Computed values

BaSrNBr (R3m) by DFT-r2SCAN -> volume 27 Å³/atom
ZnBiCl (Cmcm) by r2SCAN+D3(BJ) -> volume 28 Å³/atom
Na3Ba3P2Sb (P-62m) by AM05 -> volume 30 Å³/atom
CdI2-type palladium ditelluride by DFT (LDA) -> volume 24 Å³/atom; vs observed: volume = 23.90 Å³/atom (113 K, diffraction)
Sc6Co2Ni3Pt (I4mm) by DFT-PBEsol -> volume 15 Å³/atom
CaN2Cl2 (C2/m), ε_biax = +1.6% in the (001) plane by vdW-DF-cx -> volume 26 Å³/atom
Pt3Au2 (P-3m1), ε_biax = +3% in the (11-20) plane by DFT-HSE06 -> volume 17 Å³/atom
AuPd3 (I4/mmm) by BEEF-vdW -> volume 16 Å³/atom
ZnSe (P42/mnm) by optB88-vdW -> volume 25 Å³/atom; vs observed: ZnSe (F-43m): volume = 22.76 Å³/atom (diffraction)
InSbO2 (R-3m) by optB86b-vdW -> volume 16 Å³/atom
strontium hexafluoroplumbate (SrPbF6) (R-3) by DFT-r2SCAN (remark: doubtful: two programs disagree under PBEsol) -> volume 20 Å³/atom; vs observed: SrPbF6 (P42/mmc): volume = 15.20 Å³/atom (diffraction)
PbHg5Se2Te4 (Cm), P = 2 GPa by DFT-PBEsol -> volume 32 Å³/atom
Gd2S3-type scandia by r2SCAN+D3(BJ)-ATM -> volume 10 Å³/atom; vs observed: Sc2O3 (Ia-3): volume = 11.89 Å³/atom (296 K, diffraction)
Au2CuVTe4 (P-42m) by PET-MAD-S 1.6 (machine-learned potential) -> volume 29 Å³/atom
HgSc4As4Se (R3m), -1.5% [11-20] uniaxial strain by DFT-r2SCAN -> volume 28 Å³/atom
Mo2NbSb (P42/mmc) by DFT-PBEsol -> volume 17 Å³/atom
TiW2Sn (Ama2) by DFT-r2SCAN -> volume 17 Å³/atom
fluorite-type strontium chloride by DFT (LDA) -> volume 26 Å³/atom; vs observed: volume = 28.23 Å³/atom (diffraction)
V2TaNbC4 (P2/m) by DFT-PBEsol -> volume 10 Å³/atom
wolframite-type MgMoO4 (P2/c), -1.2% biaxial strain in the (001) plane by DFT-r2SCAN -> volume 11 Å³/atom; vs observed: unstrained MgMoO4 (C2/m): volume = 13.23 Å³/atom (293 K, diffraction)
PbB2SnO6 (R-3) by DFT-r2SCAN -> volume 12 Å³/atom
Ga3Al3P2Sb4 (P3m1) by DFT-r2SCAN -> volume 26 Å³/atom
Cs2Cd2OSe2 (C2/m) by DFT-HSE06 -> volume 30 Å³/atom
La2Ni4AsPN2 (Amm2) by DFT-HSE06 -> volume 14 Å³/atom